crystal, symmetry, case, theory, remark, highest optical phonon frequency at Γ [cm-1], observed
CdZn4S2Te3, R3m, "+1.6% biaxial strain in the (10-10) plane, other dimensions held", r2SCAN, without LO-TO splitting, 309, -
InGaZnO4, Imma, -, PBEsol, without LO-TO splitting, 625, -
Pb2HgZnTe4, Pmm2, -, LDA, doubtful: it relaxed to a cell whose proportions differ from the given one's by over 8%; without LO-TO splitting, 189, -
Ba4O3, #215, "(111) biaxial strain, ε = +2.4%", HSE06, without LO-TO splitting, 320, -
ZrTaNb4N6, P-6m2, -, PET-MAD-S 1.6 (machine-learned potential), without LO-TO splitting, 677, -
Hg2Zn4TeSSe4, #5, applied [100]–[010] shear of +2.4%, PET-MAD-S 1.6 (machine-learned potential), without LO-TO splitting, 284, -
Pd5Sn7, I4mm, -1.5% uniaxial strain along [100], r2SCAN, without LO-TO splitting, 201, -
MnFe2Co3, P4/mmm, "+2.4% biaxial strain in the (110) plane, other dimensions held", PBEsol, without LO-TO splitting, 284, -
Zn2SnSiO6, R3, -, r2SCAN+D3(BJ)-ATM, without LO-TO splitting, 780, -
AuCuGa4, P4/mmm, -, PET-OMat-S (machine-learned potential), without LO-TO splitting, 200, -
GaPd2Cu, #225, -, MACE-MPA-0 (machine-learned potential), without LO-TO splitting, 175, -
Ba3In2O6, #139, "(110) biaxial strain, ε = -2%", r2SCAN, without LO-TO splitting, 595, -
Cu3Au-type TiIr3, -, -, PET-OMAD-S (machine-learned potential), without LO-TO splitting, 208, -
BaAl2Se4, I422, -, PET-OMat-S+D3(BJ) (machine-learned potential), without LO-TO splitting, 421, -
In2Al2N3As, #25, -, PBEsol, without LO-TO splitting, 617, -
ordered NiS0.5Te0.5, #115, lattice parameters set to Cu2STe values, r2SCAN, without LO-TO splitting, 310, -
Hg7Se6Te, #160, -, PBEsol, without LO-TO splitting, 175, -
Nb7Mo, #139, -, GFN1-xTB (tight binding), without LO-TO splitting, 176, -
CdIn2S4, #82, -, PET-OMAD-S (machine-learned potential), without LO-TO splitting, 318, "CdIn2S4 (spinel, Fd-3m): highest zone-centre phonon 366 cm⁻¹ (300 K, A1g, Raman)"
KYS2, #160, -, PBEsol, without LO-TO splitting, 271, -
AlB2, #191, "under uniaxial strain of +2.4% in the [11-20] direction, other dimensions fixed", PBEsol, doubtful; without LO-TO splitting, 959, "unstrained AlB2 (hexagonal AlB2-type, P6/mmm): highest zone-centre phonon 980 cm⁻¹ (Raman scattering)"
RhAlCl6, #5, -, r2SCAN+D3(BJ), without LO-TO splitting, 384, -
Ag2N2C2SO, #6, -, MACE-MPA-0+D3(BJ) (machine-learned potential), doubtful: it relaxed to a cell whose proportions differ from the given one's by over 8%; without LO-TO splitting, 2215, -
MgHf3O4, #221, lattice parameters set to MgHf3N4 values, r2SCAN, without LO-TO splitting, 407, -
SrPtSn2Si, I4mm, -, PBEsol, without LO-TO splitting, 364, -
Ge3S5Se, #8, -, rVV10, without LO-TO splitting, 350, -
SnHg3S4, #215, -, LDA, without LO-TO splitting, 281, -
ordered GaAs0.75Sb0.25, #156, -, GFN1-xTB (tight binding), without LO-TO splitting, 239, -
ordered Hg0.4Cd0.6S, #160, lattice parameters set to Hg2Zn3S5 values, r2SCAN, without LO-TO splitting, 366, -
tetragonal zircon BiVO4, #141, [100] axis strained uniaxially by +1.6%, PBEsol, without LO-TO splitting, 856, unstrained BiVO4 (I41/amd): highest zone-centre phonon 858 cm⁻¹ (Raman)
Cd2GeSiAs4, #82, external pressure of 1.5 GPa, PET-OMAD-S (machine-learned potential), without LO-TO splitting, 381, -
CsMg4PAs2, #123, external pressure of 3 GPa, HSE06, without LO-TO splitting, 340, -